Simulation summary

| Compound | Symmetry | Case | Theory | Remark | net spin moment [μ_B/atom] | expt. |
|---|---|---|---|---|---|---|
| MnAl4 | I4/m | - | DFT (LDA) | doubtful: it relaxed to a cell whose proportions differ from the given one's by over 8% | 0.00 | - |
| YFeIn | #12 | pressure: 4 GPa | hybrid DFT (HSE06) | doubtful: it relaxed to a cell whose proportions differ from the given one's by over 8% | 0.88 | - |
| WCo4Pt | F-43m | - | DFT (r2SCAN) | - | 1.04 | - |
| VFeCoPd | Pmmm | - | DFT (r2SCAN) | doubtful | 0.45 | - |
| Co2GaGe | Fm-3m | +2.25% uniaxial strain along [111] | SCAN+rVV10 | - | 0.37 | - |
| TiFe2In | #123 | up-up-down-down magnetic structure | DFT-PBEsol | - | 0.00 | - |
| PuAl2 | #191 | - | DFT (r2SCAN) | not the ground state; doubtful: it relaxed to a cell whose proportions differ from the given one's by over 8% | 1.89 | - |
| Mg2NiGaO6 | #146 | - | DFT-PBEsol | - | 0.10 | - |
| RuNi6Cu | #123 | - | hybrid DFT (HSE06) | - | 0.84 | - |
| Mn2PdNiSb2 | #160 | (0001) plane strained biaxially by +2% | DFT-PBEsol | - | 1.34 | - |
| Ti2MnFeIr2Al2 | #115 | lattice parameters set to Hf2MnFeIr2Al2 values | SCAN+rVV10 | - | 0.48 | - |
| MnIrO4 | #10 | under biaxial strain of +2% in the (100) plane, other dimensions fixed | rVV10 | - | 0.36 | - |
| Nb4Mn4Ru4Al3Ga | #215 | - | revTPSS | - | 0.24 | - |
| MnAl2Ge | #63 | under biaxial strain of +3% in the (010) plane, other dimensions fixed | DFT (r2SCAN) | - | 0.20 | - |
| NaCl-type TbTe | - | (110) plane strained biaxially by +2% | hybrid DFT (HSE06) | - | 3.12 | - |
| TaWCo6 | #25 | (001) plane strained biaxially by +2% | MS-PBEl | - | 0.38 | - |
| FeCr2S4 | Fd-3m | - | DFT (r2SCAN) | - | 0.29 | net moment = 0.269 μB/atom (at 4.2 K, by magnetometry, on a single crystal) |
| Li2UO3 | #12 | - | HSE12 | - | 0.33 | - |
| Mn2FeGe | #123 | - | PBEsol+SOC | - | 1.45 | - |
| TiRhCoCu | #47 | - | DFT-PBEsol | - | 0.15 | - |
| TaFePt2 | I4/mmm | spins 120° spiral | DFT-PBEsol | - | 0.00 | - |
| Mo2VSe2Te4 | P3m1 | +1% biaxial strain in the (0001) plane | vdW-DF2 | - | 0.12 | - |
| BaMn2Al2 | #139 | lattice parameters set to BaMn2Sn2 values | r2SCAN-L | - | 0.00 | - |
| Fe3Si | #225 | -3% strain applied along the [111] axis | hybrid DFT (HSE06) | - | 2.01 | unstrained Fe3Si (D0_3, Fm-3m): saturation moment per atom = 1.27 μB (6.5 K, bulk, prepared at 800 C) |
| Li14Mn2O9 | #147 | (0001) plane strained biaxially by +2% | AM05 | - | 0.40 | - |
| Ce2GeCl2 | P-3m1 | at 6 GPa | r2SCAN+D3(BJ) | - | 0.37 | - |
| MnFe8Pt2Pd | #38 | sheared by +2.25% between the [001] and [010] axes | hybrid DFT (HSE06) | not the ground state | 2.48 | - |
| TaCr4Al3 | #123 | - | DFT-PBEsol | - | 1.06 | - |
| eriochalcite (H4CuO2Cl2) | - | pressure: 5 GPa | TASK | - | 0.11 | - |
| Li2MnGeSe4 | #121 | - | hybrid DFT (HSE06) | - | 0.62 | - |
| MnRu5Si4 | #123 | - | DFT-PBEsol | not the ground state | 0.35 | - |
| VAl2Fe | I-4m2 | - | DFT (r2SCAN) | doubtful | 0.16 | - |